Relaxed structures from a DFT study of Er on C's site in Si2CN4 (Aea2)

They can include metastable forms and reference structures, such as a clean host or a free molecule. Learned potentials proposed many of the starting structures, and made any amorphous part.

A periodic cell (C11ErN48Si24, charge +3), relaxed in r2SCAN with forces of up to 0.24 eV/Å left:
84
Lattice="10.9346 0 0 5.4673 -6.963 -7.2743 5.4673 6.963 -7.2743" pbc="T T T"
C 16.469 -0.083 -14.363
N 10.731 0.083 -14.265
N 13.829 -1.25 -11.954
N 19.143 1.199 -11.984
N 19.231 -1.207 -11.936
C 13.682 -0.056 -11.928
C 19.169 -0.014 -11.819
N 13.542 1.14 -11.839
Si 15.92 -2.814 -9.754
Si 16.982 2.763 -9.762
Si 14.219 4.12 -9.784
Si 7.691 -4.204 -9.716
Si 13.182 -4.077 -9.733
Si 10.422 -2.814 -9.703
Si 11.488 2.795 -9.739
Si 8.745 4.133 -9.71
N 16.364 -1.204 -9.514
C 16.411 -0.003 -9.504
N 10.769 -1.198 -9.414
C 10.985 -0.012 -9.435
N 11.195 1.175 -9.393
N 16.46 1.205 -9.435
N 11.657 -3.812 -8.983
N 17.103 -3.813 -8.984
N 8.911 -3.222 -8.981
N 14.393 -3.114 -8.98
N 7.553 3.079 -9
N 12.999 3.233 -8.982
N 10.268 3.761 -8.989
N 15.754 3.797 -9.001
Si 11.53 -4.209 -7.322
Si 6.012 -4.09 -7.306
Si 8.769 -2.904 -7.299
Si 14.257 -2.741 -7.303
Si 7.71 2.701 -7.326
Si 13.115 2.814 -7.324
Si 15.818 3.721 -7.343
Si 10.378 4.071 -7.314
Er 13.986 -6.309 -7.062
N 11.525 -5.928 -7.083
N 16.054 -5.658 -7.133
N 13.631 1.237 -7.055
N 8.451 -1.285 -6.951
N 13.725 -1.177 -6.973
C 8.192 -0.111 -7.028
C 13.675 0.028 -7.045
N 7.919 1.066 -7.039
N 10.625 5.751 -7.036
N 7.544 -3.891 -6.567
N 13.115 -3.898 -6.596
N 10.29 -3.327 -6.562
N 11.642 3.186 -6.551
N 8.9 3.665 -6.558
N 14.351 3.843 -6.558
N 15.778 -3.064 -6.549
N 6.193 3.154 -6.532
Si 7.691 -4.222 -4.88
Si 13.201 -4.094 -4.859
Si 10.437 -2.871 -4.909
Si 4.999 -2.778 -4.853
Si 11.481 2.766 -4.879
Si 8.763 4.101 -4.9
Si 6.017 2.807 -4.825
Si 14.218 4.093 -4.833
N 10.841 -1.258 -4.681
C 10.979 -0.059 -4.702
N 11.111 1.139 -4.664
C 5.485 0.012 -4.581
N 5.561 1.217 -4.593
N 5.41 -1.187 -4.495
N 11.668 -3.837 -4.155
N 8.921 -3.22 -4.154
N 6.174 -3.83 -4.144
N 3.461 -3.14 -4.128
N 7.548 3.141 -4.129
N 13.007 3.123 -4.128
N 10.273 3.75 -4.139
N 4.815 3.829 -4.125
C 8.286 0.038 -2.359
N 8.439 -1.151 -2.301
C 2.7 -0.053 -2.159
N 2.83 -1.251 -2.102
N 2.567 1.144 -2.145
N 8.172 1.233 -2.092

A periodic cell (C23ErN96Si48, charge +3), relaxed in r2SCAN:
168
Lattice="0 -13.9259 0 0 0 -14.5487 10.9346 -6.963 -7.2743" pbc="T T T"
N 10.683 -6.835 -21.501
N 10.278 -16.967 -21.069
Si 7.695 -17.99 -19.365
Si 10.433 -16.679 -19.371
Si 8.732 -9.82 -19.363
N 8.305 -8.141 -19.254
N 8.174 -5.74 -19.245
N 10.808 -15.072 -19.051
C 10.923 -13.877 -19.12
C 8.217 -6.952 -19.099
N 10.256 -10.085 -18.652
N 8.9 -17.043 -18.646
N 7.5 -10.744 -18.65
Si 7.662 -11.112 -16.959
Si 4.916 -9.802 -16.972
Si 6.008 -4.165 -16.968
Si 8.733 -16.72 -16.946
Si 10.41 -9.769 -16.947
C 5.459 -6.984 -16.752
N 8.325 -15.117 -16.663
C 8.188 -13.921 -16.715
N 8.05 -12.725 -16.713
N 5.283 -8.175 -16.716
N 10.769 -8.15 -16.686
C 10.915 -6.954 -16.727
N 5.649 -5.793 -16.747
N 7.529 -17.736 -16.241
N 10.254 -17.083 -16.232
N 6.143 -10.761 -16.231
N 3.405 -10.174 -16.227
N 8.88 -10.128 -16.236
N 4.789 -3.193 -16.237
Si 7.683 -18.087 -14.558
Si 4.953 -16.756 -14.559
Si 10.412 -16.749 -14.551
Si 5.991 -11.128 -14.555
Si 0.522 -11.015 -14.554
Si 3.26 -9.822 -14.553
Si 8.727 -9.784 -14.551
Si 2.254 -4.19 -14.568
N 5.297 -15.135 -14.279
N 10.812 -15.141 -14.251
C 5.459 -13.941 -14.311
N 5.619 -12.748 -14.28
N 2.833 -8.208 -14.272
N 8.36 -8.168 -14.257
C 2.674 -7.016 -14.302
C 8.212 -6.972 -14.299
N 2.492 -5.821 -14.269
N 8.064 -5.777 -14.277
N 6.163 -17.735 -13.813
N 8.886 -17.096 -13.82
N 2.044 -10.821 -13.807
N 7.51 -10.764 -13.814
N 4.774 -10.154 -13.808
N 10.251 -10.152 -13.819
N 0.721 -3.76 -13.777
N 3.439 -3.22 -13.809
Si 8.74 -16.728 -12.155
Si 10.414 -9.788 -12.154
Si 2.196 -11.14 -12.116
Si 7.657 -11.126 -12.146
Si 4.923 -9.788 -12.136
Si 6.004 -4.162 -12.14
Si 0.552 -4.12 -12.068
Si 3.288 -2.827 -12.138
N 2.889 -15.139 -11.901
C 2.717 -13.947 -11.889
C 8.197 -13.927 -11.881
N 5.3 -8.166 -11.856
C 5.474 -6.974 -11.88
C 10.916 -6.979 -11.87
N 0.087 -5.713 -11.864
N 8.351 -15.121 -11.848
N 2.535 -12.758 -11.813
N 8.045 -12.732 -11.837
N 10.771 -8.176 -11.83
N 5.664 -5.783 -11.821
N 7.528 -17.713 -11.397
N 10.246 -17.098 -11.392
N 0.674 -10.751 -11.39
N 6.148 -10.755 -11.387
N 3.41 -10.155 -11.387
N 8.887 -10.144 -11.397
N 2.069 -3.787 -11.371
N 4.798 -3.183 -11.384
Si 8.72 -9.801 -9.75
Si 7.679 -17.986 -9.735
Si 4.939 -16.738 -9.714
Si 10.417 -16.722 -9.734
Si 0.516 -11.107 -9.707
Si 5.977 -11.114 -9.723
Si 3.236 -9.795 -9.714
Si 2.217 -4.158 -9.694
C 8.242 -6.923 -9.591
C 10.917 -13.909 -9.457
N 8.404 -8.11 -9.483
C 2.729 -6.977 -9.464
N 5.34 -15.125 -9.431
N 10.801 -15.105 -9.443
C 5.505 -13.931 -9.448
N 0.106 -12.72 -9.449
N 5.687 -12.739 -9.392
N 2.874 -8.173 -9.436
N 2.597 -5.778 -9.426
N 8.124 -5.723 -9.36
N 6.17 -17.722 -8.958
N 8.896 -17.053 -8.954
N 2.034 -10.775 -8.96
N 7.492 -10.687 -8.954
N 4.759 -10.159 -8.961
N 10.253 -10.138 -8.974
N 0.692 -3.798 -8.963
N 3.439 -3.186 -8.956
Si 8.761 -16.669 -7.284
Si 2.173 -11.16 -7.287
Si 7.591 -11.098 -7.296
Si 10.324 -10.216 -7.321
Si 4.857 -9.829 -7.289
Si 0.534 -4.169 -7.286
Si 6.029 -4.167 -7.294
Si 3.281 -2.848 -7.281
N 10.541 -19.541 -7.118
C 5.515 -7.012 -7.076
N 6.031 -5.891 -7.057
N 2.99 -15.15 -6.968
N 8.229 -15.098 -6.977
C 2.774 -13.964 -7.029
C 8.146 -13.895 -7.028
N 2.571 -12.777 -7.027
N 8.068 -12.689 -7.019
N 5.154 -8.146 -7.037
C 0.019 -6.982 -7.026
Er 8.467 -6.281 -7.046
N 0.164 -5.785 -7.01
N 7.619 -17.81 -6.564
N 0.666 -10.799 -6.536
N 6.129 -10.702 -6.518
N 3.381 -10.184 -6.522
N 8.856 -10.109 -6.534
N 2.057 -3.808 -6.543
N 4.799 -3.285 -6.523
Si 4.937 -16.773 -4.855
Si 0.514 -11.136 -4.858
Si 2.216 -4.174 -4.873
Si 5.972 -11.12 -4.843
Si 3.233 -9.815 -4.844
C 5.489 -13.955 -4.666
N 5.342 -15.152 -4.646
N 5.651 -12.76 -4.647
N 0.107 -12.745 -4.55
N 2.87 -8.188 -4.589
C 2.72 -6.993 -4.617
N 2.58 -5.795 -4.586
N 6.172 -17.737 -4.113
N 2.028 -10.791 -4.099
N 4.758 -10.165 -4.101
N 0.696 -3.8 -4.128
N 3.431 -3.204 -4.111
Si 0.574 -4.177 -2.476
Si 2.191 -11.145 -2.426
Si 3.275 -2.833 -2.436
N 2.864 -15.154 -2.155
C 2.695 -13.96 -2.17
N 2.513 -12.769 -2.123
N 0.081 -5.742 -2.115
N 0.669 -10.745 -1.682
N 2.059 -3.825 -1.688

A periodic cell (C11ErN48Si24, atomic moments summing to 0.7 μB), relaxed in r2SCAN with forces of up to 0.28 eV/Å left:
84
Lattice="10.9346 0 0 5.4673 -6.963 -7.2743 5.4673 6.963 -7.2743" pbc="T T T"
C 16.262 0.094 -14.305
N 19.38 -1.152 -11.973
C 19.163 0.032 -11.956
N 13.682 -1.103 -11.941
N 18.932 1.216 -11.875
C 13.691 0.109 -11.766
N 13.667 1.308 -11.7
Si 7.631 -4.087 -9.754
Si 13.116 -4.149 -9.678
Si 10.374 -2.84 -9.727
Si 15.853 -2.818 -9.667
Si 11.393 2.82 -9.684
Si 16.889 2.811 -9.709
Si 8.661 4.154 -9.701
Si 14.16 4.152 -9.637
N 10.731 -1.195 -9.525
C 10.841 0.006 -9.501
C 16.422 -0.022 -9.455
N 16.627 1.16 -9.51
N 16.225 -1.207 -9.35
N 10.95 1.208 -9.422
N 17.075 -3.804 -8.958
N 11.6 -3.767 -8.936
N 8.87 -3.205 -8.941
N 14.326 -3.163 -8.945
N 7.462 3.183 -8.936
N 12.91 3.158 -8.946
N 15.646 3.682 -8.927
N 10.184 3.845 -8.948
Si 6.035 -4.261 -7.255
Si 11.449 -4.066 -7.255
Si 8.719 -2.78 -7.276
Si 14.216 -2.821 -7.264
Si 7.631 2.752 -7.267
Si 13.019 2.791 -7.269
Si 10.286 4.223 -7.274
Si 15.861 3.981 -7.225
N 8.35 -1.146 -7.113
C 8.344 0.052 -7.103
N 6.179 -5.873 -6.998
N 11.106 -5.712 -6.968
N 13.944 -1.169 -6.992
C 13.575 -0.02 -7.023
N 13.193 1.127 -6.999
N 8.374 1.26 -7.044
N 10.387 5.911 -7.034
Er 7.31 6.356 -6.994
N 5.579 5.396 -6.728
N 7.512 -3.668 -6.474
N 12.953 -3.726 -6.514
N 15.693 -3.292 -6.528
N 10.234 -3.104 -6.507
N 6.078 2.803 -6.534
N 11.522 3.3 -6.526
N 14.296 3.653 -6.535
N 8.733 3.903 -6.526
Si 4.91 -2.868 -4.877
Si 14.201 4.158 -4.906
Si 13.097 -4.123 -4.849
Si 7.66 -4.045 -4.817
Si 10.375 -2.728 -4.822
Si 5.967 2.706 -4.819
Si 11.398 2.928 -4.849
Si 8.648 4.187 -4.814
N 5.302 -1.239 -4.684
N 10.794 -1.102 -4.595
C 10.904 0.1 -4.616
N 11.025 1.3 -4.579
C 5.503 -0.063 -4.535
N 5.71 1.108 -4.316
N 6.121 -3.797 -4.078
N 11.585 -3.734 -4.097
N 3.381 -3.146 -4.095
N 8.849 -3.046 -4.067
N 7.467 3.197 -4.08
N 12.908 3.312 -4.121
N 4.728 3.689 -4.104
N 10.177 3.887 -4.094
N 2.658 1.213 -2.509
C 2.707 0.028 -2.361
N 2.723 -1.168 -2.052
C 8.193 0 -2.098
N 8.048 1.197 -2.147
N 8.326 -1.196 -1.992

A periodic cell (C11ErN48Si24, atomic moments summing to 0.7 μB), relaxed in r2SCAN with forces of up to 0.46 eV/Å left:
84
Lattice="10.9346 0 0 5.4673 -6.963 -7.2743 5.4673 6.963 -7.2743" pbc="T T T"
C 16.332 0.071 -14.289
N 19.297 -1.183 -11.903
C 19.163 0.013 -11.916
N 19.01 1.208 -11.856
N 13.816 -1.178 -11.79
C 13.654 0.015 -11.82
N 13.521 1.216 -11.763
Si 13.087 -4.13 -9.674
Si 7.685 -4.044 -9.711
Si 15.84 -2.825 -9.704
Si 10.399 -2.746 -9.701
Si 16.945 2.775 -9.683
Si 11.442 2.897 -9.678
Si 8.695 4.163 -9.684
Si 14.239 4.17 -9.657
N 10.725 -1.103 -9.471
C 16.372 -0.019 -9.452
N 16.075 -1.182 -9.442
C 10.909 0.088 -9.444
N 16.662 1.147 -9.401
N 11.088 1.279 -9.35
N 17.132 -3.675 -8.961
N 11.607 -3.695 -8.915
N 14.36 -3.26 -8.927
N 8.904 -3.136 -8.92
N 7.509 3.183 -8.923
N 12.944 3.314 -8.925
N 15.733 3.731 -8.932
N 10.224 3.893 -8.939
N 16.348 -5.734 -7.618
Si 5.953 -4.186 -7.3
Si 14.201 -2.834 -7.261
Si 13.114 2.836 -7.273
Si 11.435 -4.074 -7.247
Si 8.679 -2.817 -7.235
Si 7.679 2.764 -7.248
Si 15.951 4.064 -7.175
Si 10.358 4.204 -7.245
N 13.809 -1.2 -7.054
C 13.61 -0.011 -7.117
N 8.306 1.194 -7.086
N 13.394 1.175 -7.133
N 11 -5.693 -7.009
C 8.26 -0.01 -7.044
N 10.717 5.836 -6.971
N 8.229 -1.214 -6.94
N 5.626 5.553 -6.889
N 7.492 -3.841 -6.504
N 12.961 -3.77 -6.503
N 15.717 -3.152 -6.503
N 10.225 -3.09 -6.488
N 6.129 2.865 -6.508
N 11.597 3.23 -6.528
N 14.373 3.697 -6.509
N 8.841 3.82 -6.509
Si 11.465 2.867 -4.857
Si 14.228 4.16 -4.876
Si 7.651 -4.137 -4.816
Si 13.126 -4.146 -4.835
Si 4.915 -2.805 -4.837
Si 10.398 -2.793 -4.804
Si 5.984 2.754 -4.804
Si 8.691 4.164 -4.833
C 10.977 0.01 -4.571
N 11.127 1.201 -4.628
N 5.279 -1.193 -4.503
C 5.432 -0.001 -4.452
N 10.852 -1.188 -4.372
N 5.575 1.188 -4.306
N 6.128 -3.771 -4.086
N 11.6 -3.808 -4.087
N 3.39 -3.149 -4.083
N 8.861 -3.111 -4.077
N 7.503 3.161 -4.078
N 12.977 3.225 -4.11
N 4.784 3.788 -4.086
N 10.218 3.775 -4.101
C 2.746 0.051 -2.256
N 2.668 -1.171 -2.154
N 7.815 1.144 -2.151
N 2.612 1.243 -2.249
N 8.785 -1.076 -2.06
C 8.258 0.034 -2.132
Er 11.159 -0.553 -1.402

A periodic cell (C11ErN48Si24, atomic moments summing to 0.7 μB), relaxed in r2SCAN with forces of up to 0.22 eV/Å left:
84
Lattice="10.9346 0 0 5.4673 -6.963 -7.2743 5.4673 6.963 -7.2743" pbc="T T T"
C 16.359 0.04 -14.307
N 13.748 -1.111 -12.023
C 19.144 0.032 -11.897
N 19.012 1.23 -11.883
N 19.274 -1.167 -11.842
C 13.64 0.04 -11.558
N 13.454 1.192 -11.317
Si 14.101 4.044 -9.771
Si 13.102 -4.192 -9.712
Si 7.667 -4.058 -9.702
Si 15.85 -2.883 -9.67
Si 10.407 -2.798 -9.748
Si 11.372 2.815 -9.714
Si 16.857 2.782 -9.708
Si 8.65 4.167 -9.691
N 10.942 -1.197 -9.628
C 10.916 0.008 -9.538
N 16.226 -1.254 -9.412
C 16.413 -0.06 -9.448
N 16.611 1.128 -9.431
N 10.902 1.209 -9.401
N 11.584 -3.806 -8.97
N 14.323 -3.228 -8.959
N 8.878 -3.078 -8.968
N 7.432 3.205 -8.95
N 15.6 3.695 -8.972
N 17.083 -3.852 -8.912
N 12.874 3.148 -8.945
N 10.164 3.823 -8.949
N 8.985 -0.852 -7.36
Si 11.436 -4.1 -7.285
Si 14.18 -2.843 -7.288
Si 8.804 -2.543 -7.308
Si 13.043 2.806 -7.279
Si 7.596 2.872 -7.272
Si 15.783 4.143 -7.307
Si 10.333 4.173 -7.277
Si 6.195 -3.95 -7.165
N 13.837 -1.192 -7.084
C 13.615 -0.008 -7.054
C 8.511 0.228 -7.138
N 11.076 -5.737 -6.982
N 13.398 1.179 -6.967
N 5.529 5.648 -6.959
N 10.636 5.821 -7.017
N 8.09 1.327 -6.867
Er 7.393 6.565 -6.884
N 14.255 3.802 -6.553
N 12.941 -3.765 -6.527
N 15.657 -3.25 -6.52
N 10.232 -3.15 -6.538
N 6.065 3.13 -6.543
N 11.52 3.183 -6.517
N 8.761 3.957 -6.545
N 6.797 -5.352 -6.367
N 7.45 -3.005 -6.441
Si 7.493 -4.224 -5.034
Si 13.087 -4.124 -4.852
Si 4.867 -2.813 -4.855
Si 5.948 2.812 -4.857
Si 14.152 4.17 -4.877
Si 10.311 -2.866 -4.841
Si 11.41 2.798 -4.839
Si 8.683 4.181 -4.818
N 5.162 -1.162 -4.635
C 5.418 0.011 -4.614
C 10.874 -0.031 -4.586
N 11.075 1.165 -4.559
N 10.682 -1.221 -4.545
N 5.658 1.19 -4.519
N 8.812 -3.306 -4.152
N 6.069 -3.752 -4.086
N 11.56 -3.826 -4.109
N 3.323 -3.093 -4.095
N 7.459 3.217 -4.102
N 12.924 3.213 -4.103
N 4.715 3.754 -4.124
N 10.193 3.777 -4.09
N 8.278 -1.261 -2.259
C 8.145 -0.064 -2.265
N 2.684 1.244 -2.26
C 2.756 0.048 -2.219
N 8.008 1.14 -2.217
N 2.773 -1.152 -1.941

A periodic cell (C11ErN48Si24, charge +2, atomic moments summing to 0.6 μB), relaxed in r2SCAN with forces of up to 0.21 eV/Å left:
84
Lattice="10.9346 0 0 5.4673 -6.963 -7.2743 5.4673 6.963 -7.2743" pbc="T T T"
C 16.477 -0.058 -14.331
N 13.819 -1.268 -11.962
N 19.124 1.247 -12.008
C 13.67 -0.076 -11.883
N 13.516 1.114 -11.751
N 19.27 -1.139 -11.677
C 19.176 0.053 -11.722
Si 14.248 4.165 -9.766
Si 7.69 -4.198 -9.714
Si 13.156 -4.073 -9.715
Si 10.398 -2.798 -9.665
Si 15.935 -2.819 -9.7
Si 11.541 2.81 -9.683
Si 16.929 2.862 -9.676
Si 8.775 4.133 -9.681
C 16.404 0.029 -9.46
N 16.372 -1.185 -9.447
C 10.998 -0.001 -9.384
N 11.238 1.181 -9.363
N 16.441 1.244 -9.435
N 10.755 -1.183 -9.347
N 17.076 -3.924 -8.964
N 11.633 -3.796 -8.956
N 8.874 -3.198 -8.952
N 14.379 -3.11 -8.965
N 7.551 3.121 -8.971
N 10.299 3.762 -8.955
N 15.783 4.01 -8.965
N 13.058 3.252 -8.942
Si 5.98 -4.457 -7.309
Si 11.496 -4.165 -7.29
Si 8.674 -2.903 -7.269
Si 14.284 -2.752 -7.282
Si 7.646 2.781 -7.282
Si 13.271 2.92 -7.266
Si 10.425 4.066 -7.279
Si 15.965 4.537 -7.296
N 16.198 -6.153 -7.156
N 15.883 6.43 -7.153
Er 14.012 -6.352 -7.022
N 11.518 -5.893 -7.043
N 13.988 -1.114 -6.962
C 8.05 -0.085 -7.001
C 13.861 0.097 -6.997
N 7.789 1.102 -7.007
N 13.744 1.303 -6.977
N 10.657 5.766 -7.015
N 8.29 -1.274 -6.941
N 7.51 -4.008 -6.555
N 13.052 -3.794 -6.555
N 15.741 -3.372 -6.536
N 10.23 -3.296 -6.545
N 11.723 3.22 -6.532
N 6.187 3.436 -6.539
N 8.949 3.635 -6.528
N 14.401 4.09 -6.54
Si 5.017 -2.834 -4.888
Si 10.417 -2.847 -4.89
Si 11.512 2.802 -4.868
Si 5.991 2.878 -4.898
Si 8.771 4.077 -4.873
Si 7.692 -4.248 -4.85
Si 13.176 -4.038 -4.826
N 5.413 -1.185 -4.767
C 5.488 0.025 -4.786
N 5.565 1.235 -4.767
Si 14.233 4.183 -4.81
N 10.776 -1.214 -4.716
C 10.968 -0.023 -4.712
N 11.151 1.168 -4.656
N 6.197 -3.811 -4.091
N 11.656 -3.774 -4.1
N 8.92 -3.235 -4.136
N 3.48 -3.119 -4.103
N 7.529 3.129 -4.116
N 13.024 3.179 -4.116
N 4.811 3.847 -4.083
N 10.287 3.763 -4.104
N 8.276 -1.133 -2.429
C 8.202 0.057 -2.362
C 2.773 -0.04 -2.169
N 2.654 1.157 -2.203
N 2.9 -1.236 -2.061
N 8.147 1.246 -2.023

A periodic cell (C11ErN48Si24, charge +2, atomic moments summing to 0.6 μB), relaxed in r2SCAN with forces of up to 0.25 eV/Å left:
84
Lattice="10.9346 0 0 5.4673 -6.963 -7.2743 5.4673 6.963 -7.2743" pbc="T T T"
C 16.441 -0.015 -14.283
Er 10.687 0.534 -12.046
N 19.215 1.284 -11.982
N 14.02 -1.236 -11.912
C 13.613 -0.12 -11.912
C 19.083 0.067 -11.879
N 13.055 0.985 -11.847
N 19.322 -1.106 -11.72
Si 7.669 -4.188 -9.729
Si 13.128 -4.147 -9.718
Si 10.371 -2.861 -9.677
Si 15.902 -2.869 -9.712
Si 16.91 2.83 -9.689
Si 11.479 2.856 -9.678
Si 8.731 4.16 -9.698
Si 14.203 4.158 -9.748
N 10.986 1.2 -9.55
N 16.35 -1.229 -9.503
C 16.397 -0.016 -9.49
N 10.8 -1.201 -9.436
C 10.912 -0.006 -9.382
N 16.446 1.2 -9.448
N 17.056 -3.952 -8.975
N 11.599 -3.813 -8.965
N 8.838 -3.163 -8.967
N 14.348 -3.153 -8.987
N 7.53 3.126 -8.985
N 13.015 3.163 -8.972
N 10.268 3.815 -8.965
N 15.753 3.957 -8.973
Si 5.939 -4.486 -7.332
Si 11.445 -4.147 -7.28
Si 8.632 -2.871 -7.278
Si 14.232 -2.802 -7.308
Si 7.634 2.815 -7.294
Si 13.24 2.878 -7.281
Si 10.441 4.129 -7.276
Si 15.925 4.513 -7.313
N 11.188 -5.789 -6.956
N 8.198 -1.252 -6.972
N 14.076 -1.128 -7.02
C 8 -0.054 -7.008
C 13.892 0.071 -7.032
N 7.786 1.141 -6.998
N 13.726 1.273 -6.998
N 10.77 5.759 -6.978
N 5.52 -6.197 -6.928
N 5.313 6.382 -6.698
N 7.475 -4 -6.572
N 10.18 -3.211 -6.554
N 11.687 3.158 -6.558
N 14.385 4.03 -6.563
N 12.94 -3.671 -6.544
N 15.696 -3.404 -6.549
N 6.171 3.451 -6.549
N 8.936 3.681 -6.546
Si 7.633 -4.254 -4.881
Si 13.132 -4.029 -4.881
Si 10.364 -2.867 -4.88
Si 4.951 -2.802 -4.928
Si 11.508 2.751 -4.891
Si 5.972 2.888 -4.917
Si 8.788 4.029 -4.876
Si 14.189 4.185 -4.857
N 5.432 -1.186 -4.765
C 5.488 0.03 -4.787
N 5.552 1.239 -4.776
C 10.936 -0.064 -4.653
N 11.23 1.105 -4.67
N 10.642 -1.234 -4.584
N 6.084 -3.895 -4.14
N 11.615 -3.81 -4.116
N 8.87 -3.338 -4.121
N 3.432 -3.096 -4.122
N 7.487 3.192 -4.123
N 13 3.193 -4.129
N 10.274 3.68 -4.11
N 4.78 3.873 -4.109
N 8.248 -1.204 -2.328
C 8.153 -0.002 -2.283
C 2.769 -0.015 -2.185
N 2.707 1.187 -2.235
N 8.043 1.195 -2.185
N 2.837 -1.215 -2.067

A periodic cell (C11ErN48Si24, charge -3), relaxed in r2SCAN:
84
Lattice="10.9346 0 0 5.4673 -6.963 -7.2743 5.4673 6.963 -7.2743" pbc="T T T"
C 16.369 0.001 -14.336
Er 11.055 -0.172 -12.729
C 19.746 0.308 -12.14
N 19.838 -1.027 -11.98
N 18.643 0.985 -11.856
N 13.674 -1.211 -11.839
C 13.674 -0.002 -11.612
N 13.504 1.169 -11.394
Si 10.455 -2.822 -9.78
Si 14.143 4.022 -9.778
Si 13.136 -4.22 -9.72
Si 7.722 -4.067 -9.712
Si 15.883 -2.874 -9.668
N 11.031 -1.199 -9.747
Si 11.412 2.841 -9.7
Si 16.889 2.793 -9.71
Si 8.677 4.157 -9.732
C 10.984 0.001 -9.564
N 16.212 -1.235 -9.403
C 16.427 -0.043 -9.436
N 16.625 1.141 -9.38
N 10.975 1.198 -9.403
N 11.632 -3.795 -8.969
N 14.355 -3.256 -8.962
N 8.938 -3.058 -8.983
N 7.459 3.23 -8.954
N 15.624 3.68 -8.991
N 17.128 -3.821 -8.918
N 12.917 3.132 -8.936
N 10.186 3.799 -8.937
N 9.106 -0.837 -7.394
Si 11.448 -4.147 -7.29
Si 14.166 -2.892 -7.283
Si 8.864 -2.53 -7.327
Si 13.123 2.807 -7.261
Si 7.617 2.903 -7.277
Si 10.379 4.15 -7.263
Si 15.859 4.26 -7.331
Si 6.213 -3.935 -7.165
C 8.574 0.229 -7.201
N 5.431 5.789 -7.2
N 10.953 -5.759 -7.098
N 13.717 -1.252 -7.109
C 13.587 -0.051 -7.081
N 13.444 1.147 -7.005
N 8.092 1.305 -6.963
N 10.827 5.76 -6.993
N 6.092 3.099 -6.559
N 12.962 -3.866 -6.538
N 15.673 -3.191 -6.543
N 10.284 -3.139 -6.542
N 7.5 -2.987 -6.483
N 11.576 3.141 -6.523
N 14.324 3.773 -6.549
N 8.85 3.867 -6.515
N 6.635 -5.274 -6.239
Si 7.501 -4.231 -5.064
Si 4.849 -2.869 -4.854
Si 5.989 2.751 -4.898
Si 14.242 4.306 -4.903
Si 13.082 -4.328 -4.844
Si 10.347 -2.864 -4.841
Si 11.49 2.832 -4.83
Si 8.708 4.15 -4.825
N 5.062 -1.197 -4.627
N 10.677 -1.191 -4.568
C 5.402 -0.045 -4.624
C 10.929 -0.01 -4.577
N 5.729 1.114 -4.559
N 11.181 1.178 -4.537
N 8.836 -3.303 -4.169
N 11.582 -3.808 -4.107
N 6.116 -3.7 -4.055
N 3.353 -3.265 -4.105
N 7.512 3.125 -4.121
N 12.976 3.313 -4.1
N 4.779 3.682 -4.129
N 10.232 3.771 -4.086
N 8.248 -1.287 -2.316
N 2.901 -1.143 -2.267
C 8.142 -0.091 -2.262
C 2.795 0.06 -2.281
N 2.733 1.268 -2.283
N 8.006 1.112 -2.176

A periodic cell (C11ErN48Si24, charge -2, atomic moments summing to 0.7 μB), relaxed in r2SCAN with forces of up to 0.14 eV/Å left:
84
Lattice="10.9346 0 0 5.4673 -6.963 -7.2743 5.4673 6.963 -7.2743" pbc="T T T"
C 16.393 0.013 -14.293
N 13.746 -1.117 -12.004
N 19.296 -1.16 -11.865
C 19.169 0.037 -11.903
N 19.034 1.237 -11.863
C 13.626 0.034 -11.543
N 13.434 1.178 -11.262
Si 14.111 4.022 -9.764
Si 13.102 -4.206 -9.716
Si 7.706 -4.149 -9.713
Si 15.872 -2.911 -9.66
Si 10.402 -2.809 -9.747
Si 11.362 2.828 -9.71
Si 16.869 2.785 -9.692
Si 8.636 4.272 -9.661
N 10.951 -1.201 -9.643
C 10.914 0.006 -9.556
N 16.209 -1.265 -9.402
C 16.423 -0.074 -9.447
N 16.65 1.109 -9.441
N 10.887 1.208 -9.424
N 11.593 -3.804 -8.961
N 14.336 -3.262 -8.953
N 8.879 -3.079 -8.969
N 7.445 3.211 -8.955
N 15.598 3.672 -8.973
N 17.107 -3.869 -8.906
N 12.871 3.14 -8.939
N 10.162 3.829 -8.94
N 9.062 -0.83 -7.382
Si 11.426 -4.119 -7.277
Si 14.188 -2.877 -7.283
Si 8.799 -2.523 -7.316
Si 13.057 2.795 -7.273
Si 7.587 2.886 -7.273
Si 10.343 4.165 -7.271
Si 15.804 4.265 -7.311
Si 6.238 -3.929 -7.154
C 8.548 0.237 -7.164
N 13.836 -1.223 -7.1
C 13.605 -0.039 -7.076
N 16.224 5.821 -7.12
N 11.059 -5.754 -6.989
N 13.372 1.144 -7.005
N 10.78 5.777 -6.972
N 8.084 1.319 -6.899
Er 7.174 6.505 -6.933
N 12.936 -3.782 -6.517
N 15.661 -3.267 -6.51
N 10.225 -3.157 -6.537
N 6.065 3.142 -6.55
N 11.518 3.145 -6.521
N 14.27 3.759 -6.543
N 8.78 3.939 -6.529
N 7.427 -2.895 -6.437
N 6.868 -5.288 -6.329
Si 7.495 -4.22 -5.035
Si 5.949 2.816 -4.882
Si 14.152 4.16 -4.888
Si 13.099 -4.118 -4.83
Si 10.314 -2.877 -4.839
Si 4.86 -2.807 -4.847
Si 11.418 2.799 -4.836
Si 8.682 4.189 -4.812
N 5.15 -1.153 -4.656
C 5.417 0.017 -4.624
C 10.878 -0.036 -4.58
N 11.062 1.161 -4.564
N 10.687 -1.229 -4.547
N 5.691 1.188 -4.539
N 8.819 -3.323 -4.152
N 11.561 -3.836 -4.106
N 6.074 -3.725 -4.073
N 3.32 -3.075 -4.079
N 7.459 3.215 -4.099
N 12.905 3.254 -4.1
N 4.715 3.746 -4.123
N 10.191 3.764 -4.081
N 2.802 1.211 -2.529
N 8.248 -1.281 -2.312
C 8.128 -0.084 -2.285
N 7.984 1.12 -2.226
C 2.592 0.147 -1.875
N 2.781 -1.125 -1.826
